| formula | symmetry | system | experiment | theory | remark | result |
|---|---|---|---|---|---|---|
| As2Se3 | - | nanosheet, +2.4% uniaxial strain along the shortest lattice vector | - | DFT (PBEsol) | - | electron affinity 4.69 eV |
| Si4CGe3 | Amm2, #38 | +1.6% strain applied along the [010] axis | - | PET-OMat-S (machine-learned potential) | - | volume 18.7 Å³ per atom |
| Hf2AlRbS5O | Amm2, #38 | - | - | SevenNet-l3i5 (machine-learned potential) | - | volume 23.2 Å³ per atom |
| AlB2-type VB2 | P6/mmm | - | volume 7.93 Å³/atom (295 K, diffraction) | DFT (PBEsol) | - | volume 7.7 Å³ per atom |
| B6P5As | Cm | - | - | optB88-vdW | doubtful | electron effective mass 0.32 electron masses |
| ScLa3 | Imm2, #44 | +2.4% strain applied along the [010] axis | - | DFT (PBEsol) | doubtful: the average over energy may be far from the value at the Fermi level itself, and can even change the other way | density of states within about 0.2 eV of the Fermi level 1.688 states/eV per atom |
| AuCuIn | P63/mmc | - | - | SevenNet-0 (machine-learned potential) | - | formation energy -0.03 eV per atom |
| HfSiC2 | P3m1 | -1.5% biaxial strain in the (11-20) plane | - | PBE+SOC | - | electron effective mass 0.53 electron masses |
| SiGe | Pmm2, #25 | - | - | HSE06 hybrid DFT | - | theoretical smallest direct gap 1.278 eV |
| fluorite CdF2 | Fm-3m | -1.5% uniaxial strain along [110] | unstrained CdF2 (Fm-3m): smallest direct gap 8.4 eV | PBEsol+SOC | - | theoretical smallest direct gap 3.257 eV |
| CrMo3S4Se4 | P3m1, #156 | +0.8% strain applied along the [11-20] axis | - | rVV10 | - | mean transverse strain -0.175 % |
| Cr2BaB2O7 | C2, #5 | - | - | PBE+U | - | largest spin moment on one atom 2.840 μB |
| HgCdTe2 | P3m1, #156 | at a pressure of 4 GPa | - | PW91 | - | volume 33.6 Å³ per atom |
| CaCdCo5Zn5 | P3m1 | - | - | DFT (PBEsol) | - | magnetic moment 0.52 μB per atom |
| Sn2Cu12SiGe | Fmm2, #42 | -3% (010) biaxial strain | - | DFT (PBE) | doubtful | energy relative to the unstrained cell 11.54 meV/atom |
| LuGa2AlO6 | Cm | - | - | PBE+D3(BJ) | - | electron effective mass 0.33 electron masses |